DFT results

chalcopyrite CuInSe2 [I-42d] by r2SCAN+D4 -> lattice constant a 5.779 Å, lattice constant c 11.632 Å [measured: a = 5.78 Å (chalcopyrite, 300 K)]
NaCl-type BaSe by PBE0 -> formation energy -2.33 eV/atom [measured: formation enthalpy -89 kcal/mol (298.15 K)]
LBO (LiB3O5) [Pna21] by MS2 -> lattice constant a 8.369 Å, lattice constant b 7.325 Å, lattice constant c 5.188 Å [measured: a = 8.445, b = 7.365, c = 5.156 Å (273 K, diffraction, on the paper's own axes)]
tetragonal MgF2 by SCAN (remark: without LO-TO splitting) -> highest zone-center phonon 527 cm-1 [measured: highest zone-centre phonon 511.2 cm⁻¹ (rutile, single crystal, 300 K, Raman spectroscopy)]
rock-salt CaO, on the r2SCAN structure by diffusion Monte Carlo -> cohesive energy 5.53 eV per atom [measured: cohesive energy 1061 kJ/mol]
RuSe2 [Pa-3] by GGA-PBEsol -> lattice constant a 5.917 Å [measured: a = 5.93 Å (C2 (pyrite type), diffraction)]
o-LuFeO3 by PBE+U -> computed band gap 2.14 eV [measured: optical gap 2.06 eV (orthorhombic perovskite, powder, direct-transition Tauc fit, UV-vis absorbance)]
chalcopyrite AgAlSe2 [I-42d] by GGA-PBE -> formation energy -0.62 eV/atom
Na2SO4-V, on the r2SCAN structure by r2SCAN with independent particles and r2SCAN's gap, at long wavelengths -> refractive index 1.55, birefringence 0.0133 [measured: refractive index 1.464 (at 589 nm, single value), size of the birefringence 0.013 (thenardite)]
Na2IrO3 [C2/m] by BLYP (remark: in its own antiferromagnetic order) -> magnetic moment 0.00 μB/atom
Tl6SeI4 [P4/mnc] by r2SCAN+D3 -> volume 37.4 Å³/atom [measured: volume 37.04 Å³/atom (diffraction)]
rhombohedral Bi2Te3 [R-3m] by PET-OMat (a learned potential that was trained on PBE), at its own relaxed structure and not DFT's -> volume 37.1 Å³/atom [measured: volume 33.95 Å³/atom (diffraction)]
alpha-InCl [P213] by GGA-PBE -> lattice constant a 12.598 Å [measured: a = 12.37 Å (cubic)]
K2WO4 [C2/m] by r2SCAN+D3 -> formation energy -2.39 eV/atom [measured: formation enthalpy -1510.3 kJ/mol]
zinc-blende CuCl [F-43m] by r2SCAN+D3 -> bulk modulus 60 GPa [measured: bulk modulus 39.3 GPa (sphalerite)]
hcp Ho by GGA-PBEsol (remark: 4f moments left out) -> magnetic moment 0.00 μB/atom [measured: saturation moment per atom 10.34 μB (magnetization)]
Cu2CdSiS4 [Pmn21] by revTPSS -> volume 19.1 Å³/atom [measured: volume 19.24 Å³/atom (diffraction)]
α-WB [I41/amd] by r2SCAN meta-GGA -> formation energy -0.38 eV/atom [measured: formation enthalpy -17 kcal/mol (298 K)]
argyrodite-type Ag8SiS6 [Pna21] by r2SCAN-L (remark: it relaxed far from the starting structure) -> volume 20.1 Å³/atom [measured: volume 19.59 Å³/atom (diffraction)]
Be3Al2Si6O18 [P6/mcc], on the r2SCAN+D4 structure by r2SCAN meta-GGA (remark: of the electrons alone, at long wavelengths) -> refractive index 1.56, birefringence 0.00161 [measured: refractive index 1.575 (beryl, single crystal, at 589 nm, mean index, emerald variety), size of the birefringence 0.003 (at 589 nm, optically negative, refractometer)]
NH4Cl [P-43m] by DFT-LDA -> formation energy -0.85 eV/atom [measured: NH4Cl (sal ammoniac, Pm-3m): formation enthalpy -0.5431 eV/atom]
Cs2W3O9(TeO3) [P63] by HSE06, Reuss's bound, as under hydrostatic pressure -> bulk modulus 39 GPa
Rh2O3 [R-3c] by HSE06 hybrid DFT -> lattice constant a 5.102 Å, lattice constant c 13.846 Å [measured: a = 5.127 Å (I, corundum, 298 K)]
rock-salt SrTe [Fm-3m] by AM05 -> formation energy -1.71 eV/atom
monoclinic La2Ti2O7 by r2SCANh -> electronic permittivity 4.86
NbSe3 [P21/m] by rev-vdW-DF2 -> magnetic moment 0.00 μB/atom
SiP2O7 [Pa-3] by PBE0 (remark: the highest of several) -> LO phonon at Γ 1364 cm⁻¹
ZrI3 [Pmmn] by optB86b-vdW -> formation energy -0.96 eV/atom [measured: ZrI3 (phase not stated): formation enthalpy -397.48 kJ/mol (298 K)]
orthopyroxene MnGeO3 by r2SCAN meta-GGA -> volume 12.2 Å³/atom [measured: volume 12.20 Å³/atom (diffraction)]
Mo2S3 [P21/m] by PBE+D3 -> formation energy -0.80 eV/atom [measured: formation enthalpy -387 kJ/mol (298 K)]
half-Heusler TiNiSn [F-43m] by optB86b-vdW -> isotropic shear modulus 70.6 GPa, isotropic Young's modulus 180 GPa, isotropic Poisson's ratio 0.273, elastic constant C11 232 GPa, elastic constant C12 81.9 GPa, elastic constant C13 81.9 GPa [measured: shear modulus 67.5 GPa (half-Heusler, isotropic polycrystal, printed as c44, RUS), Young's modulus 171.6 GPa (half-Heusler, polycrystal, hot-pressed, RUS), Poisson's ratio 0.271 (half-Heusler, polycrystal, RUS)]
rock-salt NaF [Fm-3m] by revTPSS -> longitudinal speed of sound 5.58 km/s, transverse speed of sound 3.37 km/s, Debye temperature 475 K [measured: longitudinal speed of sound 5.67 km/s (298 K), transverse speed of sound 3.323 km/s (NaCl structure, polycrystal, derived from elastic constants and density, VRH average), Debye temperature 492 K (NaCl structure, 298 K, from elastic constants)]